Calculated properties

Within DFT-HSE06, ScVTa2O8 (#3) is found to have a net magnetization of 0.17 Bohr magnetons per atom. Rb2TiWN4 (#82) (+2% biaxial strain in the (001) plane, other dimensions held) was studied in SCAN+rVV10, where its hole effective mass (harmonic mean over directions) equals 0.682 m_e. Within DFT-PBEsol, Hg2Be3Se5 (#160) is found to have a ΔEf of -0.44 eV atom⁻¹. Y3Fe3Sn (#63) was studied in DFT-r2SCAN, where its net magnetization equals 0.83 Bohr magnetons per atom. Within rVV10, C30H12S4 (P-1) is found to have an average volume per atom of 11.3 A^3/atom. InGa3P4 (#156) (-1% biaxial strain in the (10-10) plane) was studied in GAM, where its hole effective mass (harmonic mean over directions) equals 0.367 m_e. Cd3Zn5S4Se4 (#156) (at 6 GPa) was studied in Stillinger-Weber (force field), where its average volume per atom equals 21.4 A^3/atom. Within DFT-r2SCAN, RhCo2Ni8 (#12) (-0.8% biaxial strain in the (010) plane) is found to have a near-Fermi-level density of states (DOS, window half-width ≈ 0.4 eV) of 1.018 states/eV per atom, a spin polarization around the Fermi energy of -70.66 % and a maximum site-projected spin moment of 1.946 μ_B. Within DFT-PBEsol, FePSe (#14) (+1.5% uniaxial strain along [001], other dimensions held) is found to have a strain energy of 3.410 meV atom⁻¹ and a uniaxial stress σ (positive in tension) of 5.289 GPa. Within mBEEF, La4PdPt3Si4 (#5) (+1% biaxial strain in the (001) plane) is found to have a calculated bandgap of 0.00 eV. ScIn2SiSe2 (C2/c) (at 1 GPa) was studied in DFT-r2SCAN, where its near-Fermi-level density of states (DOS, window half-width ≈ 0.4 eV) equals 0.233 states/eV per atom. Within rMS-RPBEl, NiCu6 (#148) is found to have an average volume per atom of 11.3 A^3/atom. Cd8SeTe7 (#25) was studied in DFT-HSE06, where its calculated smallest direct gap equals 1.390 eV and its hole effective mass (harmonic mean over directions) equals 0.225 m_e. Within PET-OMAD-S (machine-learned potential), Ti4InSnC2 (#187) is found to have a bulk elastic modulus of 131 GPa. Within DFT-r2SCAN, AgPO3 (R-3) is found to have a calculated bandgap of 1.62 eV. Within rev-vdW-DF2, Hf3S4Te2 (P3m1) is found to have an average volume per atom of 24.5 A^3/atom. Within DFT-r2SCAN, Ce2O2Cl5 (#65) is found to have a ΔEf of -2.34 eV atom⁻¹. Hf4TiTa (Amm2) was studied in WC (remark: doubtful: it includes the strain energy of another functional's geometry), where its ΔEf equals 0.16 eV atom⁻¹. Co3Pt4Cu5 (#156) (-1.5% uniaxial strain along [11-20]) was studied in DFT-r2SCAN, where its calculated bandgap equals 0.00 eV. Within BEEF-vdW, Ba2AgCd4Al3 (#115) is found to have a ΔEf of -0.19 eV atom⁻¹. mercuric chloride (#62) (+4.5% biaxial strain in the (100) plane, other dimensions held) was studied in rev-vdW-DF2, where its strain energy equals 8.251 meV atom⁻¹. Within DFT-PBEsol, Fe5Ge2 (#72) (+2% biaxial strain in the (001) plane) is found to have a length of lattice vector a of 5.775 angstrom, a b of 11.36 angstrom, a unit-cell edge length c of 5.154 angstrom, a ρ_calc of 8.338 g cm⁻³, a ⟨dNN⟩ of 2.458 angstrom and a shortest bond length from Fe to its first coordination sphere of 2.452 angstrom. In3HfRh8 (#156) was studied in DFT-r2SCAN, where its average volume per atom equals 16.3 A^3/atom. Within DFT-r2SCAN, magnesium orthotitanate (#74) (-0.8% biaxial strain in the (010) plane) is found to have a strain energy of 1.460 meV atom⁻¹ and an average in-plane stress (tensile positive) of -2.418 GPa. In2CuCrS4 (#38) was studied in DFT-HSE06, where its near-Fermi-level density of states (DOS, window half-width ≈ 0.2 eV) equals 0.050 states/eV per atom, its spin polarization around the Fermi energy equals 49.09 % and its maximum site-projected spin moment equals 4.035 μ_B. AlB6N7 (#146) was studied in r²SCANh, where its calculated smallest direct gap equals 5.359 eV. Within revTPSS, Ga2BN3 (#44) (at 2.5 GPa) is found to have an average volume per atom of 9.3 A^3/atom. HfMnC (P-62m) was studied in PET-OMat-S (machine-learned potential), where its polycrystalline shear modulus in the Voigt-Reuss-Hill approximation equals 162.0 GPa, its VRH Young's modulus equals 400.1 GPa, its elastic stiffness constant C11 equals 465.6 GPa, its elastic stiffness constant C12 equals 156.5 GPa, its elastic stiffness constant C13 equals 148.7 GPa and its elastic stiffness constant C33 equals 427.0 GPa. Ta5Ni (#123) was studied in EAM (force field), where its polycrystalline shear modulus in the Voigt-Reuss-Hill approximation equals 58.30 GPa, its VRH Young's modulus equals 156.8 GPa, its elastic stiffness constant C11 equals 210.2 GPa, its elastic stiffness constant C12 equals 148.2 GPa, its elastic stiffness constant C13 equals 141.9 GPa and its elastic stiffness constant C33 equals 232.1 GPa. Cu2V2Se3S3 (#6) (+1.5% uniaxial strain along [001], other dimensions held) was studied in optB88-vdW, where its near-Fermi-level density of states (DOS, window half-width ≈ 0.2 eV) equals 0.591 states/eV per atom. VTa3C3Si (#160) was studied in MACE-MPA-0 (machine-learned potential), where its polycrystalline shear modulus in the Voigt-Reuss-Hill approximation equals 34.80 GPa, its VRH Young's modulus equals 98.91 GPa, its elastic stiffness constant C11 equals 340.4 GPa, its elastic stiffness constant C12 equals 149.6 GPa, its elastic stiffness constant C13 equals 156.2 GPa and its elastic stiffness constant C33 equals 280.4 GPa. AgGaGeSe4 (#82) was studied in GAM, where its calculated smallest direct gap equals 1.249 eV. When Ag0.5Ga0.5Ge0.5Se2 (alloy, I-42d) is measured, the band gap is 1.85 eV (optical absorption).